Calculated properties

According to PET-MAD-S 1.6 (machine-learned potential), BaHF (space group F-43m) has a volume per atom of 20.1 Å3/atom.
According to GLLB-SC, GeSiC2 (space group P63mc) has a calculated band gap of 3.02 eV.
According to GGA-PBEsol, K3RbSe2 (space group P6/mmm) has a lowest Γ-point phonon frequency excluding acoustic modes (imaginary reported as negative) of -49.64 cm⁻¹.
At the GGA-PBEsol level, ZrHfN2 (space group P-6m2) shows a ΔE_f of -1.53 eV per atom.
At the PET-OMat-S (machine-learned potential) level, Al3GaSb4 (space group R3m) (biaxially strained by +1.5% in the (0001) plane, cell otherwise fixed) shows a ΔE vs. the undeformed cell of 4.873 meV per atom and a mean in-plane stress σ_∥ (positive = tensile) of 1.646 GPa.
At the DFT-LDA level, Se (space group Pm-3m) shows a volume per atom of 21.2 Å3/atom. In experiments on Se (P21/c), the volume is 29.81 Å³/atom (299 K, diffraction).
At the MACE-MPA-0 (machine-learned potential) level, Pb2CaLi (space group F-43m) shows a volume per atom of 29.0 Å3/atom.
According to r2SCAN+D3(BJ)-ATM, WMoS2Se2 (space group P-6m2) has an electron effective mass of 0.41 m_e.
According to r²SCAN, NbZrB4 (space group P6/mmm) has a volume per atom of 9.7 Å3/atom.
According to rev-vdW-DF2, H2SeO4 (space group P212121) (+1% uniaxial strain parallel to [010]) has a volume per atom of 11.4 Å3/atom. In the lab, unstrained H2SeO4 (P212121) shows a volume of 11.54 Å³/atom (diffraction).
At the GGA-PBE level, PrOCl (space group P4/nmm) shows a largest local spin magnetic moment μ_spin of 1.962 μB.
At the r²SCAN level, BiCsO2 (space group C2/c) (same cell size and shape as RbBiO2) (remark: without LO-TO splitting) shows an ω_max(Γ) of 561 cm⁻¹.
According to mBJ, Zn2CdS2Se (space group P3m1) ((0001) biaxial strain, ε = +1.2%) has a calculated band gap of 2.21 eV.
According to GGA-PBEsol, AlScIn4N6 (space group P3m1) (at a pressure of 10 GPa) has a cell parameter a of 3.387 Å, a unit cell dimension c of 16.39 Å, a density of 6.274 g cm⁻³, a mean nearest-neighbor separation of 2.031 Å, a shortest In nearest-neighbour distance of 2.088 Å and a longest In–X distance (X = first-shell neighbor) of 2.144 Å.
At the MEAM (force field) level, Ni7Pd (space group Pmmm) ((001) biaxial strain, ε = -0.75%) shows a volume per atom of 11.4 Å3/atom.
According to r²SCAN, TiSiC2 (space group P3m1) has an orientationally averaged effective hole mass (harmonic average) of 0.385 m_e.